HfI$_{2}$Cl [Ama2] by r2SCAN+D3(BJ) => density 5.543 g/cm³, mean distance to the nearest neighbour 2.702 Å, lattice constant a 6.222 Å, lattice constant b 7.278 Å, lattice constant c 12.38 Å, mean distance from Hf to its 8 nearest neighbours 2.845 Å
B1 PbTe by LDA => volume 32.3 Å³ per atom; vs experimental value: volume = 33.36 Å³/atom (120 K, diffraction)
Ti$_{2}$AgAu [P2/m], superlattice with 2/2 periodicity by PBEsol => density of states within about 0.4 eV of the Fermi level 1.141 states/eV per atom, spin polarisation near the Fermi level 3.67 %, largest spin moment on one atom 0.442 μB
CsLaS$_{2}$ [R$\bar{3}$m] by r2SCAN (remark: doubtful) => hole mass (harmonic mean over directions) 0.845 m_e
ordered Ta$_{2.5}$Nb$_{2.5}$Ru [P2/m], superlattice with 1/1 periodicity by SCAN+rVV10 => density of states within about 0.4 eV of the Fermi level 0.712 states/eV per atom
3R-CuAlO$_{2}$ by MACE-MPA-0 (machine-learned potential) => volume 10.3 Å³ per atom; vs experimental value: volume = 10.04 Å³/atom (diffraction)
B4 MgSe by HSE06 => electron effective mass 0.21 electron masses
LiNbO3-type ZnGeO$_{3}$ [R3c] by r2SCAN => median energy of the optical transitions 10.30 eV
Pd$_{2}$B [Pnnm] by PBEsol => elastic Debye temperature 324.3 K
wurtzite CdSe [P6$_{3}$mc] by r2SCAN => volume 28.9 Å³ per atom; vs experimental value: volume = 28.05 Å³/atom (diffraction)
V$_{2}$Ru$_{4}$ZnSi [P4/nmm], superlattice with 2/2 periodicity by PBEsol => volume 12.9 Å³ per atom
MgCu$_{2}$SnTe$_{4}$ [P$\bar{4}$2m] by PBEsol => density of states within about 0.4 eV of the Fermi level 0.227 states/eV per atom
SrCaVO$_{3}$ [P2/m], superlattice with 1/1 periodicity by PBEsol (remark: not the ground state) => density of states within about 0.4 eV of the Fermi level 0.369 states/eV per atom, spin polarisation near the Fermi level 73.91 %, largest spin moment on one atom 2.269 μB
YHf$_{2}$C$_{3}$ [P$\bar{3}$m1] by PET-OMat-S (machine-learned potential) => volume 13.6 Å³ per atom
HfFeIrAl [F$\bar{4}$3m] by r2SCAN (remark: doubtful) => electron effective mass 0.41 electron masses
CaSn2S3 [P-3m1] by HSE06 => volume 24.4 Å³ per atom
ScInAl$_{2}$Sb$_{4}$ [P3m1], superlattice with 2/2 periodicity by HSE06 => calculated band gap 0.00 eV
Ca$_{2}$MoSeO$_{8}$ [P2/c], superlattice with 2/2 periodicity by HSE06 => volume 12.9 Å³ per atom
NaCuBrI [P3m1] by r2SCAN+D4 => electron effective mass 0.25 electron masses
Mg$_{3}$ZnS$_{2}$Te$_{2}$ [Pmm2] by r2SCAN+D4 => electron effective mass 0.26 electron masses
FeCoGaGe [P4/nmm], superlattice with 1/1 periodicity by BEEF-vdW (remark: doubtful: it includes the strain energy of another functional's geometry) => formation energy -0.07 eV per atom
Ba2Sr2Pt2AuZn [P3m1], 4 + 4 superlattice by EV93 (remark: doubtful: differences from other cells or methods may come from unequal k-meshes, smearings or other settings) => density of states within about 0.4 eV of the Fermi level 0.706 states/eV per atom
MoAs$_{2}$ [Cmc2$_{1}$] by PBEsol => formation energy -0.27 eV per atom
SrMg$_{2}$Sn$_{2}$ [I4/mmm] by vdW-DF-cx (remark: doubtful: it includes the strain energy of another functional's geometry) => formation energy -0.50 eV per atom
GdZn$_{2}$Si$_{2}$ [I4/mmm] by PBEsol => volume 17.0 Å³ per atom
BSe, two-dimensional (2D) nanosheet, 2L, parallel, top-layer Se over bottom-layer B by LDA => electron affinity 3.36 eV
SrCuP [P$\bar{6}$m2] by rMS-RPBEl => volume 21.3 Å³ per atom
Lu3AlO [Pm-3m] by MS2 (remark: doubtful: it includes the strain energy of another functional's geometry) => formation energy -1.35 eV per atom
Pb$_{2}$Bi$_{2}$S$_{5}$, two-dimensional (2D) nanosheet, 2L, parallel, top-layer S over bottom-layer Bi by HSE06 (remark: doubtful: the run may have ended in a false, metastable or unconverged electronic or spin state) => electron affinity 5.13 eV
ordered SnSe$_{0.5}$S$_{0.5}$ [P$\bar{1}$], superlattice with 4/4 periodicity by vdW-DF2 => calculated band gap 0.46 eV
SnZnS$_{2}$, two-dimensional (2D) nanosheet by r2SCAN (remark: doubtful) => electron affinity 3.16 eV
BaScN$_{3}$ [Pm$\bar{3}$m] by LDA => density of states within about 0.4 eV of the Fermi level 1.082 states/eV per atom